Calculated properties

Within HSE06@PBE, HfSn₃S₈ in No. 10 (biaxial ε∥ = -0.5%, (001) plane) is found to have a calculated lowest direct band-gap energy E_dir of 1.645 eV.

InGa₂AlO₆ in No. 8 was studied in HSE06@PBE, where its calculated lowest direct band-gap energy E_dir equals 4.240 eV.

MgZn3O4 in Pmm2 (-0.8% uniaxial strain along [100]) was studied in HSE06 hybrid DFT, where its calculated lowest direct band-gap energy E_dir equals 2.821 eV. Experiment gives Mg0.25Zn0.75O (alloy, wurtzite, P63mc) a band gap of 3.8 eV (film, 300 K, optical absorption).

Within HSE06 hybrid DFT, a 2D sheet of AlPN₂ (-0.8% equibiaxial in-plane strain) is found to have a calculated lowest direct band-gap energy E_dir of 3.469 eV.

Within GW (G0W0@PBE), ZrSn2S6 in C2/m (-2.25% biaxial strain in the (001) plane) is found to have a calculated lowest direct band-gap energy E_dir of 2.211 eV.

GeSiO₄ in No. 164 was studied in DFT (PBEsol), where its calculated lowest direct band-gap energy E_dir equals 3.827 eV.

Within HSEsol, YSc₂InN₄ in No. 139 (-4.5% uniaxial deformation along [110]) is found to have a calculated lowest direct band-gap energy E_dir of 1.495 eV.

Ga3O4Cl in P4/mmm was studied in HSE06@PBE, where its calculated lowest direct band-gap energy E_dir equals 1.956 eV.

PbHgSe2 in R3m (on the lattice of PbHgTe2) was studied in PBE+D3, where its calculated lowest direct band-gap energy E_dir equals 0.551 eV.

Y3ScO6 in R3 (+0.5% biaxial strain in the (10-10) plane) was studied in DFT (PBEsol), where its calculated lowest direct band-gap energy E_dir equals 4.630 eV.

NaAg₃Li₄S₄ in No. 215 (biaxial ε∥ = +1%, (001) plane) was studied in HSEsol, where its calculated lowest direct band-gap energy E_dir equals 1.969 eV.

ScNbO₄ in No. 115 was studied in HSE06+D3(BJ), where its calculated lowest direct band-gap energy E_dir equals 3.590 eV. In experiments on ScNbO4 (monoclinic wolframite-type, P2/c), the band gap is 4.8 eV (powder, UV-vis diffuse reflectance).

Within GW (G0W0@PBE), ZnSiN₂ in No. 156 (biaxial ε∥ = +1.5%, (0001) plane) is found to have a calculated lowest direct band-gap energy E_dir of 1.793 eV.

Within HSE06 hybrid DFT, YScAlN₃ in No. 12 is found to have a calculated lowest direct band-gap energy E_dir of 1.533 eV.

α-rhombohedral B (biaxial ε∥ = -0.8%, (101̄0) plane) was studied in DFT (PBEsol), where its calculated lowest direct band-gap energy E_dir equals 1.655 eV. When B (amorphous) is measured, the smallest direct gap is 2.08 eV (298 K, onset of direct absorption, tentative assignment, 0.37 um film, optical absorption).

InGaS₂ in No. 187 (biaxial ε∥ = +0.75%, (0001) plane) was studied in PBE+D3, where its calculated lowest direct band-gap energy E_dir equals 0.899 eV.

ZnSn₃O₄ in No. 99 was studied in PBE0@PBE, where its calculated lowest direct band-gap energy E_dir equals 2.937 eV.

Hf₃ZrO₈ in No. 111 ((001) plane strained biaxially by -3.6%, remaining dimensions unchanged) was studied in DFT-LDA, where its calculated lowest direct band-gap energy E_dir equals 4.481 eV.

cubic CdF₂ (pressure: 8 GPa) was studied in HSE06@PBE, where its calculated lowest direct band-gap energy E_dir equals 5.755 eV. As measured, CdF2 (Fm-3m) at ambient pressure has a smallest direct gap of 8.4 eV.

Within PBE0@PBE, LaYGa₂O₆ in No. 123 is found to have a calculated lowest direct band-gap energy E_dir of 6.024 eV.

Ga₂TeSe in No. 156 (biaxial ε∥ = +1.6%, (0001) plane) was studied in PBEsol+D3 (remark: doubtful: the gap is so narrow that the bands may be crossed or inverted), where its calculated lowest direct band-gap energy E_dir equals 0.085 eV. In experiments on GaTe0.5Se0.5 (alloy, monoclinic, C2/m), the band gap is 1.8 eV (nanostructure, photoluminescence).

A 2D sheet of MoSe₂ was studied in HSE06 hybrid DFT, where its calculated lowest direct band-gap energy E_dir equals 2.062 eV.

Within DFT-LDA, AlIn₃Sb₂As₂ in No. 35 (pressure: 3 GPa) (remark: doubtful: the gap is so narrow that the bands may be crossed or inverted) is found to have a calculated lowest direct band-gap energy E_dir of 0.113 eV.

Within LAK, C-type Y₂O₃ is found to have a calculated lowest direct band-gap energy E_dir of 4.862 eV. As measured, Y2O3 (Ia-3) has a band gap of 5.6 eV (approximate value).